Computed values

PBEsol gives ScAlIn$_2$O$_6$ (R3) an electron effective mass m* of 0.32 m₀.

When unstrained CuBiSCl2 (Cmcm) is measured, the volume is 21.81 Å³/atom (diffraction). PBEsol predicts that CuBiSCl$_2$ (Cmcm) (under uniaxial strain of -2% in the [010] direction) (remark: doubtful: it relaxed to a cell whose proportions differ from the given one's by over 8%) has an atomic volume of 20.8 Å³/atom.

EAM (force field) gives CoPtNi (Imm2) (under uniaxial strain of +1.5% in the [100] direction) an atomic volume of 12.0 Å³/atom.

PET-OMat-S (machine-learned potential) gives InBPAs (Ima2) an E$_{form}$ of 0.13 eV/atom.

Stillinger-Weber (force field) predicts that HgZnS$_2$ (P3m1) (biaxially strained by +1.6% in the (0001) plane) has a strain energy of 4.744 meV/atom and a mean in-plane stress σ$_∥$ (positive = tensile) of 2.098 GPa.

r²SCAN predicts that SnC$_2$O$_6$ (C2) (remark: doubtful: it includes the strain energy of another functional's geometry) has an E$_{form}$ of -1.17 eV/atom.

optB88-vdW predicts that AuCu3-type YIn$_3$ has a bulk elastic modulus of 55 GPa.

HSE06 gives InAlSb$_2$ (P3m1) (biaxially strained by +0.5% in the (0001) plane) a calculated electronic band gap of 1.00 eV.

r²SCAN gives MgSiO$_3$ (Imm2) (remark: doubtful) a hole eff. mass (directional harmonic avg.) of 1.349 m₀.

PBEsol predicts that NbTi$_3$Si$_2$Ge$_2$ (Pmmm) has an atomic volume of 15.3 Å³/atom.

HSE06 predicts that YScInN$_3$ (P3m1) has a calculated direct band gap of 3.194 eV.

r²SCAN gives Sr$_6$Y$_2$Cr$_4$O$_{15}$ (C2) a total magnetic moment per atom of 0.00 μB per atom.

r2SCAN+rVV10 predicts that Pb2ZrSnO6 (P4/mmm) (remark: doubtful: it includes the strain energy of another functional's geometry) has an E$_{form}$ of -2.26 eV/atom.

LDA predicts that YN (P63/mmc) (remark: doubtful: it includes the strain energy of another functional's geometry) has a ΔE relative to the B1 phase of 138.8 meV/atom.

LDA gives Sc$_5$AlN$_6$ (Cm) a hole eff. mass (directional harmonic avg.) of 0.366 m₀.

PBE+U predicts that LiCrIrO$_4$ (P4$_3$22) has an atomic volume of 10.7 Å³/atom.

r²SCAN gives HfZr$_2$TiN$_4$ (Pmm2) (biaxially strained by +2% in the (001) plane) a maximum first-shell N–neighbour separation r$_{max}$ of 2.314 Å and a perpendicular strain ε$_⊥$ along the (001) normal of -1.048 %.

SCAN gives ScLuAl$_2$S$_6$ (P2$_1$/c) an electron effective mass m* of 1.32 m₀.

Experimentally, CdS (wurtzite, P63mc) has a band gap of 2.41 eV (direct). PBE gives rock-salt CdS a calculated direct band gap of 1.618 eV.

r²SCAN predicts that KCrP$_2$O$_7$ (C2) (in the KCrAs$_2$O$_7$ lattice) has a calculated electronic band gap of 2.51 eV.

In experiments on BaS (NaCl type, Fm-3m) at ambient pressure, the band gap is 3.81 eV (single crystal, 2 K, indirect, X conduction band to Γ valence band). PBEsol0 predicts that rock-salt BaS (Fm$\bar{3}$m) (pressurized to 0.5 GPa) has a calculated electronic band gap of 3.87 eV.

PBEsol gives Li$_2$ClBr (P3m1) an atomic volume of 22.3 Å³/atom.

MACE-MPA-0 (machine-learned potential) gives Ba$_2$SrTi$_3$O$_9$ (Pmm2) (under uniaxial strain of -1% in the [010] direction) an atomic volume of 13.0 Å³/atom.

PBE gives a 2D slab of InGaS$_2$ a ⟨d$_{NN}$⟩ of 2.398 Å, a thickness t measured between outermost atomic centres of 4.982 Å, an a-axis length of 3.757 Å, a b lattice parameter of 6.548 Å and an average distance from the S site to its 3 nearest neighbors of 2.459 Å.

Experiment gives MnZn (Pm-3m) a = 3.07 Å (diffraction). PBE predicts that CsCl-type MnZn has an a-axis length of 3.025 Å, a D$_{calc}$ of 7.215 g cm⁻³ and a ⟨d$_{NN}$⟩ of 2.620 Å.

GFN1-xTB (tight binding) gives AgCu$_2$Br$_3$ (I$\bar{4}$m2) an electron effective mass m* of 0.46 m₀.

MACE-MPA-0 (machine-learned potential) gives MgZnO$_2$ (C2) (under uniaxial strain of +0.75% in the [010] direction) an atomic volume of 12.3 Å³/atom.

PW91 gives Nb$_2$O$_5$ (Cmmm) (under uniaxial strain of +0.8% in the [100] direction) (remark: doubtful: it includes the strain energy of another functional's geometry) a strain energy of -2.005 meV/atom.

PBEsol predicts that a 2D slab of Sn$_2$CO$_2$ (remark: without LO-TO splitting) has a highest phonon wavenumber at q = 0 (without LO–TO splitting) of 682 1/cm.

As measured, unstrained GaSe (P63/mmc) has a band gap of 2.01 eV (295 K, photoluminescence peak). HSE06@PBE predicts that 2H beta-GaSe (+2.25% [1$\bar{1}$00]/[0001] shear strain) has a calculated electronic band gap of 1.59 eV.

PET-OMAD-S (machine-learned potential) predicts that RbAlO$_2$ (Fd$\bar{3}$m) (biaxially strained by +0.8% in the (111) plane) has a strain energy of 1.345 meV/atom and a mean in-plane stress σ$_∥$ (positive = tensile) of 1.646 GPa.

PBEsol predicts that MoGeSi (P4/mmm) has an atomic volume of 14.0 Å³/atom.